Calculated properties

With SevenNet-0 (machine-learned potential), we obtain for Ba2LaRuO6 [R-3] a formation energy of -2.4 eV per atom.
With GGA-PBE, we obtain for Hg3Cd3STe5 [Pmmm] a mean atomic volume of 28 A^3/atom.
Calculations on Sc2InGa3N6 [Amm2] with GGA-PBE yield a mean atomic volume of 11 A^3/atom.
Calculations on open-framework Si (Si24) [Cmcm] (-2.25% biaxial strain in the (001) plane, other dimensions held) with GGA-PBE yield a computed E_gap of 0.4 eV. When unstrained Si (Cmcm) is measured, the band gap is 1.29 eV (powder, optical absorption edge).
Calculations on KLaSiS4 [P2_1/m] (-0.5% uniaxial deformation along [100]) with GGA-PBEsol (remark: doubtful) yield a harmonic mean of the directional hole effective masses of 0.623 m₀.
With GGA-PBE, we obtain for zeta′-Au5Sn (-2% uniaxial deformation along [11-20]) an a of 5.219 Å, a lattice parameter c of 14.63 Å, a crystallographic density Dx of 16.21 g/cm3, an average nearest-neighbor distance ⟨dNN⟩ of 2.927 Å, a shortest Sn–neighbor distance in the first coordination shell of 2.950 Å and a maximum distance from Sn to its first-shell neighbors of 3.039 Å. Measurements on unstrained Au5Sn (ζ', R32) find a density of 16300 kg/m³. Measurements on unstrained Au5Sn (R32) find a = 5.092, c = 14.333 Å (diffraction).
With vdW-DF-cx, we obtain for TiTaCoAl3 [Amm2] ((010) biaxial strain, ε = +2.25%) a DOS within ~0.2 eV of EF of 0.496 states/eV per atom, an E_strained − E_unstrained of 8.871 meV/atom and a half-trace of the in-plane stress tensor (compression negative) of 3.981 GPa.
Calculations on MgLa2O4 [I4/mmm] with GGA-PBE yield a harmonic mean of the directional hole effective masses of 1.838 m₀.